Computed values

Crystal; Space group; Functional; Result; measured
C24H32N10NiO10; P-1; r2SCAN+rVV10; calculated band gap 2.58 eV; -
Pd8SnAs2; C2/m; r²SCAN; "reflectance (450 nm) 47 %; reflectance (550 nm) 55 %; reflectance (633 nm) 55 %; reflectance (650 nm) 56 %"; -
Ag3Cr(NH3)6(CN)6·2H2O; P-1; r2SCAN+rVV10; "other spins edge below the valence band top 0.00 eV; other spins edge above the conduction band bottom 0.00 eV"; -
Y3Sc; Pmm2; r²SCAN; "absorption of a small sphere in water (400 to 700 nm) 18 μm²/μm³; absorption of a small sphere in water (700 to 1350 nm) 5.9 μm²/μm³"; -
PbTe; P63/mmc; r2SCAN+rVV10; "bulk over shear modulus 1.97; longitudinal sound speed 3.02 km/s; transverse sound speed 1.66 km/s; mean sound speed 1.85 km/s; Debye temperature 169 K; minimum lattice thermal conductivity 0.33 W/(m K)"; "PbTe (Fm-3m): transverse speed of sound = 1559 m/s, mean speed of sound = 1.814 km/s (polycrystal, 295 K, ultrasonic pulse-echo); PbTe (cubic, Fm-3m): Debye temperature = 125 K (single crystal); PbTe (rock-salt, Fm-3m): longitudinal speed of sound = 2910 m/s (ultrasonic)"
MnV2Te4; C2/m; r²SCAN; "resistivity times mean free path along worst axis 261 ×10⁻¹⁶ Ω m²; spin polarisation of current 100 %"; -
MoCoRu2; P4/mmm; r²SCAN; "permittivity at 633 nm (ε1) -12; permittivity at 633 nm (ε2) 52"; -
Eu3Ti2O5; Immm; r2SCAN+U; magnetic moment 2.16 μB per atom; -
SrPd2Au; R-3m; r²SCAN; "interband ε2 (3 eV) 9.5; interband ε2 (5 eV) 4.7"; -
Na6CoSe4; P63mc; r²SCAN; magnetic moment 0.00 μB per atom; -
In2CrTeO8; Cmmm; HSE; "calculated least direct gap 2.47 eV; calculated band gap with spin-orbit coupling 2.46 eV"; -
Ca3(AsO4)2; R-3m; r²SCAN; electron effective mass 0.46 electron masses; -
MgGaBi2; P4/mmm; r2SCAN+rVV10; "nearest neighbours (Bi–Bi) 3.22 Å; nearest neighbours (Mg–Bi) 3.23 Å; nearest neighbours (Ga–Bi) 3.26 Å"; -
Mn5Pd6Ge; C2/m; r²SCAN; "field gradient Vzz (Ge) -0.87 ×10²¹ V/m²; field gradient's asymmetry (Ge) 0.43; quadrupole coupling size (Ge) 4.13 MHz; highest NQR line (Ge) 0.678 MHz"; -
Cs2Mn3S4; C222; r2SCAN+rVV10; magnetic moment 0.56 μB per atom; -
V5Mo4Zn; P4/mmm; r²SCAN; formation energy -0.09 eV per atom; -
Y12Ni6Sb; Im-3; r²SCAN; field gradient Vzz (Sb) 0.00 ×10²¹ V/m²; -
C12H10Cl2N6O8; P-1; r2SCAN+rVV10; distance to the next valence band 0.81 eV; -
BaCaMn2O5; P4/mmm; r2SCAN+U; bulk modulus 138 GPa; -
SrPdAgSb2; P4/nmm; r²SCAN; "absorption of a small sphere in water (400 to 700 nm) 20 μm²/μm³; absorption of a small sphere in water (700 to 1350 nm) 9.3 μm²/μm³"; -
SrPd2Ge; P63/mmc; r²SCAN; formation energy -0.69 eV per atom; -
Tm2YbSe4; Pnma; r2SCAN+rVV10; "nearest neighbours (Tm–Se) 2.78 Å; nearest neighbours (Yb–Se) 2.93 Å"; -
wurtzite-derived orthorhombic zinc tin nitride; Pna21; r²SCAN; volume 13.5 Å³ per atom; -
gallia (Ga2O3); R3m; r²SCAN; "hole mass (in the ab plane) 3.0 m_e; hole mass (along c) 0.60 m_e"; -